Simulation summary

Nb₄AlC₃ (P6₃/mmc) by vdW-DF2 -> volume per atom 14 Å³ per atom
L21 Cu₂MnAl by B3LYP -> volume per atom 14 Å³ per atom; vs observed: volume 13.17 Å³/atom (diffraction)
B2 TiRu (Pm-3m) by HSE06 -> volume per atom 14 Å³ per atom; vs observed: volume 14.42 Å³/atom (diffraction)
CrB-type ScSi by vdW-DF-cx -> volume per atom 18 Å³ per atom
orthorhombic NdGaO₃ by rVV10 -> volume per atom 12 Å³ per atom; vs observed: volume 11.44 Å³/atom (diffraction)
La₅Si₃ (I4/mcm) by PET-OMATPES (a learned potential that was trained on r2SCAN), at its own relaxed structure and not DFT's -> volume per atom 28 Å³ per atom; vs observed: volume 28.05 Å³/atom (diffraction)
argyrodite-type Ag₈SiS₆ (Pna2₁) by revTPSS (remark: it relaxed far from the starting structure) -> volume per atom 19 Å³ per atom; vs observed: volume 19.59 Å³/atom (diffraction)
thio-LISICON Li₄GeS₄ by HSE06 -> volume per atom 18 Å³ per atom; vs observed: volume 18.59 Å³/atom (diffraction)
Bi2MnTe4 (R-3m) by optB86b-vdW -> volume per atom 31 Å³ per atom; vs observed: volume 31.69 Å³/atom (diffraction)
zinc-blende GaSb (F4̄3m) by r2SCAN-L -> volume per atom 29 Å³ per atom
KV₂O₄(IO₃)₃ (Ima2) by HSEsol -> volume per atom 15 Å³ per atom; vs observed: volume 15.30 Å³/atom (293 K, diffraction)
Sr₄V₂O₄(Se₂O₅)(SeO₃)₄ (Fdd2) by PBE -> volume per atom 16 Å³ per atom; vs observed: volume 14.90 Å³/atom (296 K, diffraction)
V₆O₁₃ (C2/m) by revPBE -> volume per atom 12 Å³ per atom; vs observed: volume 11.49 Å³/atom (diffraction)
Ag₈GeS₆ (Pna2₁) by AM05 (remark: it relaxed far from the starting structure) -> volume per atom 19 Å³ per atom; vs observed: volume 19.99 Å³/atom (diffraction)
AlO(OH) (Pmn21) by vdW-DF2 -> volume per atom 8 Å³ per atom; vs observed: volume 7.05 Å³/atom (diffraction)
CdSb (Pbca) by PBE0 -> volume per atom 29 Å³ per atom; vs observed: volume 28.46 Å³/atom (diffraction)
cubic CsSnCl₃ (Pm3̄m) by r2SCANh -> volume per atom 34 Å³ per atom; vs observed: volume 33.35 Å³/atom (diffraction)
Hf₂Au (I4/mmm) by r2SCAN -> volume per atom 20 Å³ per atom; vs observed: volume 20.19 Å³/atom (diffraction)
CdCl2 (R-3m) by vdW-DF-cx -> volume per atom 25 Å³ per atom; vs observed: volume 24.94 Å³/atom (diffraction)
awaruite (FeNi₃) by PBE0 -> volume per atom 11 Å³ per atom; vs observed: volume 11.14 Å³/atom (diffraction)
BaSm₂Ti₄O₁₂ (Pm) by PBE0 -> volume per atom 12 Å³ per atom
Cu₂CoSnS₄ (I4̄2m) by r2SCAN -> volume per atom 19 Å³ per atom; vs observed: volume 19.63 Å³/atom (diffraction)
NaVSi₂O₆ (C2/c) by RPBE -> volume per atom 11 Å³ per atom; vs observed: volume 10.70 Å³/atom (diffraction)
phenacite (Be₂SiO₄) by BEEF-vdW -> volume per atom 9 Å³ per atom; vs observed: volume 8.82 Å³/atom (diffraction)
Pb₇O₄(BO₃)Br₃ (C2/c) by optB86b-vdW -> volume per atom 21 Å³ per atom; vs observed: volume 21.17 Å³/atom (293 K, diffraction)
K2O2 (Cmce) by HSE06 -> volume per atom 19 Å³ per atom; vs observed: volume 19.10 Å³/atom (diffraction)
CsCl-type HfCo by optB86b-vdW -> volume per atom 15 Å³ per atom; vs observed: volume 15.84 Å³/atom (diffraction)
HgCdSBr (Cmmm) by PBE+D3 -> volume per atom 27 Å³ per atom
Os (P6₃/mmc) by r2SCANh -> volume per atom 14 Å³ per atom; vs observed: volume 13.98 Å³/atom (diffraction)
orthorhombic CaZrO3 (Pnma) by revPBE -> volume per atom 13 Å³ per atom; vs observed: volume 12.87 Å³/atom (diffraction)
L12 ScRh₃ by HSE06 -> volume per atom 15 Å³ per atom; vs observed: volume 14.93 Å³/atom (diffraction)
MoOCl2 (C2/m) by RPBE (remark: it relaxed far from the starting structure) -> volume per atom 25 Å³ per atom